According to DFT-PBEsol, rhombohedral KF3 (space group R-3m, #166) (remark: without LO-TO splitting) has a highest optical phonon frequency at Γ of 470 cm⁻¹.

At the DFT-r2SCAN level, monoclinic In8P5Sb3 (space group Pm, #6) (remark: without LO-TO splitting) shows a highest optical phonon frequency at Γ of 322 cm⁻¹.

At the DFT-r2SCAN level, cubic Ca2AgAu (space group Fm-3m, #225) (remark: without LO-TO splitting) shows a highest optical phonon frequency at Γ of 204 cm⁻¹.

According to LC-ωPBE, cubic Sr4Ga6O12Te (space group I-43m, #217) (on the lattice of Sr4Al6O12Te) (remark: without LO-TO splitting) has a highest optical phonon frequency at Γ of 906 cm⁻¹.

According to r2SCAN+D3(BJ), rhombohedral PtN2O2 (space group R-3m, #166) (at 3 GPa) (remark: without LO-TO splitting) has a highest optical phonon frequency at Γ of 2425 cm⁻¹.

At the DFT-PBEsol level, hexagonal MnSn (space group P6/mmm, #191) (remark: without LO-TO splitting) shows a highest optical phonon frequency at Γ of 271 cm⁻¹.

According to B3LYP, chalcopyrite AgInS2 (space group I-42d, #122) (+3% shear strain between [100] and [001]) (remark: without LO-TO splitting) has a highest optical phonon frequency at Γ of 315 cm⁻¹.

At the MACE-MPA-0 (machine-learned potential) level, rhombohedral Zn3Al2Te6 (space group R3, #146) (remark: without LO-TO splitting) shows a highest optical phonon frequency at Γ of 297 cm⁻¹.

Experimentally, YTaO4 (P2/c) has a highest zone-centre phonon of 818 cm⁻¹ (M' (modified monoclinic), powder, Raman-active modes only, Raman spectroscopy). According to DFT-PBEsol, M'-YTaO4 (space group P2/c) (remark: without LO-TO splitting) has a highest optical phonon frequency at Γ of 801 cm⁻¹.

Measurements on unstrained CaWO4 (I41/a) find a highest zone-centre phonon of 910 cm⁻¹ (spontaneous Raman). According to DFT-PBEsol, CaWO4 (space group I41/a) (+1.5% biaxial strain in the (001) plane, other dimensions held) (remark: without LO-TO splitting) has a highest optical phonon frequency at Γ of 900 cm⁻¹.

According to r2SCAN+rVV10, Sn3O2I2 (space group C2/m) (remark: without LO-TO splitting) has a highest optical phonon frequency at Γ of 451 cm⁻¹.

According to DFT-r2SCAN, tetragonal Ta3Mg (space group P4/mmm, #123) (on the lattice of Ta3In) (remark: without LO-TO splitting) has a highest optical phonon frequency at Γ of 288 cm⁻¹.